Within a learned potential, Reuss's bound at 300 K, on a structure that the potential relaxed and DFT didn't, Zr3V2Sn3B (No. 193) is found to have a Reuss bulk modulus at 300 K by a learned potential of 128.7 GPa.
Within PET-OMAD, Reuss's bound at 300 K (on a structure that the potential relaxed and DFT didn't), Ca2RhAg3 (No. 166) is found to have a Reuss bulk modulus at 300 K by a learned potential of 78 GPa.
When CoAs (Pnma) is measured, the bulk modulus is 123 GPa (MnP-type orthorhombic, high-pressure diffraction). cobalt arsenide (No. 62) was studied in a learned potential, Reuss's bound at 300 K, on a structure that the potential relaxed and DFT didn't, where its Reuss bulk modulus at 300 K by a learned potential equals 147.2 GPa.
Within PET-OMAD, Reuss's bound at 300 K (on a structure that the potential relaxed and DFT didn't), MoSiP (No. 12) is found to have a Reuss bulk modulus at 300 K by a learned potential of 162 GPa.
Ti2WRe (No. 225) was studied in PET-OMAD, Reuss's bound at 300 K (on a structure that the potential relaxed and DFT didn't), where its Reuss bulk modulus at 300 K by a learned potential equals 193 GPa.
hexagonal Laves phase MgIr2 was studied in a learned potential, Reuss's bound at 300 K, on a structure that the potential relaxed and DFT didn't, where its Reuss bulk modulus at 300 K by a learned potential equals 207.2 GPa.
LiMn2FeO6 (No. 146) was studied in PET-OMat, Reuss's bound at 300 K, on a structure that the potential relaxed and DFT didn't, where its Reuss bulk modulus at 300 K by a learned potential equals 137.4 GPa.
Within a learned potential, Reuss's bound at 300 K, on a structure that the potential relaxed and DFT didn't, Zr5Rh3N (No. 193) is found to have a Reuss bulk modulus at 300 K by a learned potential of 169 GPa.
Within a learned potential, Reuss's bound at 300 K, on a structure that the potential relaxed and DFT didn't, LuNiC2 (Amm2) is found to have a Reuss bulk modulus at 300 K by a learned potential of 159.9 GPa.
Within a learned potential, Reuss's bound at 300 K, on a structure that the potential relaxed and DFT didn't, La7Lu (No. 225) is found to have a Reuss bulk modulus at 300 K by a learned potential of 30.5 GPa.
Cu2As (Fm-3m) was studied in a learned potential, Reuss's bound at 300 K, on a structure that the potential relaxed and DFT didn't, where its Reuss bulk modulus at 300 K by a learned potential equals 103.7 GPa.
Within a learned potential, Reuss's bound at 300 K, on a structure that the potential relaxed and DFT didn't, Rh3Sn7 (Im-3m) is found to have a Reuss bulk modulus at 300 K by a learned potential of 110.6 GPa.
Within a learned potential, Reuss's bound at 300 K, on a structure that the potential relaxed and DFT didn't, Y2Os3Al7Si2 (Cmcm) is found to have a Reuss bulk modulus at 300 K by a learned potential of 136.2 GPa.
MgIn (P4/mmm) was studied in PET-OMAD, Reuss's bound at 300 K (on a structure that the potential relaxed and DFT didn't), where its Reuss bulk modulus at 300 K by a learned potential equals 20 GPa.
Within a learned potential, Reuss's bound at 300 K, on a structure that the potential relaxed and DFT didn't, Ir3In3Pb4 (No. 229) is found to have a Reuss bulk modulus at 300 K by a learned potential of 105.8 GPa.
Nb5Ga4 (No. 193) was studied in a learned potential, Reuss's bound at 300 K, on a structure that the potential relaxed and DFT didn't, where its Reuss bulk modulus at 300 K by a learned potential equals 164.7 GPa.
CaOsGeSi (No. 63) was studied in PET-OMAD, Reuss's bound at 300 K (on a structure that the potential relaxed and DFT didn't), where its Reuss bulk modulus at 300 K by a learned potential equals 89 GPa.
Within a learned potential, Reuss's bound at 300 K, on a structure that the potential relaxed and DFT didn't, LaTeBr (No. 129) is found to have a Reuss bulk modulus at 300 K by a learned potential of 57.7 GPa.
La4Ge3 (No. 220) was studied in a learned potential, Reuss's bound at 300 K, on a structure that the potential relaxed and DFT didn't, where its Reuss bulk modulus at 300 K by a learned potential equals 56.8 GPa.
Within a learned potential, Reuss's bound at 300 K, on a structure that the potential relaxed and DFT didn't, CaAuAl (No. 62) is found to have a Reuss bulk modulus at 300 K by a learned potential of 71.2 GPa.
Within PET-OMAD, Reuss's bound at 300 K (on a structure that the potential relaxed and DFT didn't), Au4Hg3 (R-3m) is found to have a Reuss bulk modulus at 300 K by a learned potential of 92 GPa.
Pd3Hg2S2 (R-3m) was studied in PET-OMAD, Reuss's bound at 300 K (on a structure that the potential relaxed and DFT didn't), where its Reuss bulk modulus at 300 K by a learned potential equals 71 GPa.
YbAuCd (P-62m) was studied in PET-OMat, Reuss's bound at 300 K (on a structure that the potential relaxed and DFT didn't), where its Reuss bulk modulus at 300 K by a learned potential equals 53 GPa.
When YMg (Pm-3m) is measured, the bulk modulus is 42 GPa (Voigt average from measured stiffnesses). Within PET-OMAD, Reuss's bound at 300 K, on a structure that the potential relaxed and DFT didn't, YMg (No. 221) is found to have a Reuss bulk modulus at 300 K by a learned potential of 39.1 GPa.
Within PET-OMAD, Reuss's bound at 300 K (on a structure that the potential relaxed and DFT didn't), TaSb (No. 191) is found to have a Reuss bulk modulus at 300 K by a learned potential of 132 GPa.
Within a learned potential, Reuss's bound at 300 K, on a structure that the potential relaxed and DFT didn't, Zn8I2O15 (No. 162) is found to have a Reuss bulk modulus at 300 K by a learned potential of 142.7 GPa.
Within a learned potential, Reuss's bound at 300 K, on a structure that the potential relaxed and DFT didn't, Ta5Ga3 (No. 140) is found to have a Reuss bulk modulus at 300 K by a learned potential of 183.4 GPa.
Within a learned potential, Reuss's bound at 300 K, on a structure that the potential relaxed and DFT didn't, Cu2Ge3As4 (No. 119) is found to have a Reuss bulk modulus at 300 K by a learned potential of 74.2 GPa.
Experiment gives La (P63/mmc) a bulk modulus of 24.3 GPa (300 K). Within a learned potential, Reuss's bound at 300 K, on a structure that the potential relaxed and DFT didn't, La (Fm-3m) is found to have a Reuss bulk modulus at 300 K by a learned potential of 28.7 GPa.
Within a learned potential, Reuss's bound at 300 K, on a structure that the potential relaxed and DFT didn't, La2Yb2Sb3 (I213) is found to have a Reuss bulk modulus at 300 K by a learned potential of 48.4 GPa.
Sc4MgRh6Ge6 (Im-3m) was studied in PET-OMAD, Reuss's bound at 300 K, on a structure that the potential relaxed and DFT didn't, where its Reuss bulk modulus at 300 K by a learned potential equals 116.5 GPa.
Sm2AlGe2 (No. 127) was studied in a learned potential, Reuss's bound at 300 K, on a structure that the potential relaxed and DFT didn't, where its Reuss bulk modulus at 300 K by a learned potential equals 71 GPa.